Computed values

Mn2SiGe (#4)
functional: r²SCAN
density of electronic states g(E) within roughly 0.2 eV on either side of the Fermi level: 0.355 states/eV per atom
degree of spin polarisation around E_F: -30.08 %
maximum local spin moment: 2.430 μB

Hf2Ru2SiGe3 (#38)
functional: r²SCAN
D_calc: 10.43 g/cm^3
average distance from each atom to its closest neighbor: 2.508 Å
lattice constant a: 4.451 Å
unit cell dimension b: 3.123 Å
lattice parameter c: 18.45 Å
average nearest-neighbor distance at the 5-coordinate Ru site: 2.512 Å

Pd2Sn3 (#164)
functional: MACE-MPA-0 (machine-learned potential)
G_VRH: 13.37 GPa
VRH-averaged elastic modulus E: 37.81 GPa
elastic stiffness coefficient c11: 89.50 GPa
elastic stiffness coefficient c12: 66.30 GPa
elastic stiffness coefficient c13: 66.96 GPa
elastic stiffness coefficient c33: 83.50 GPa

dibismuth triselenide (#159), +2% biaxial strain in the (10-10) plane
functional: PBEsol+D3(BJ)
remark: doubtful
orientationally averaged effective hole mass (harmonic average): 0.671 m0
observed: unstrained Bi2Se3 (R-3m): hole mass = 0.12 m_e

Mo5W4Al (#123)
functional: EAM (force field)
elastic stiffness coefficient c44: 107.5 GPa
Hill-averaged Poisson ratio: 0.297
polycrystalline longitudinal sound velocity: 5.509 km/s
v_t (polycrystal): 2.962 km/s
elastic Debye temperature θ_D: 390.9 K

Nb6CuP2 (#189)
functional: TM
heat of formation: -0.49 eV per atom

cubic SrHfO3 (Pm-3m), started as Pmmm
functional: PBEsol
atomic volume: 13.7 Å3/atom

neptunium mononitride (#186)
functional: LDA
density of electronic states g(E) within roughly 0.2 eV on either side of the Fermi level: 2.371 states/eV per atom
mean Fermi speed: 0.546 10⁵ m/s
degree of spin polarisation around E_F: 94.39 %
G_VRH: 17.68 GPa
VRH-averaged elastic modulus E: 51.01 GPa
maximum local spin moment: 2.803 μB
observed: NpN (Fm-3m): ordered moment = 1.4 μB (polycrystal, for Np)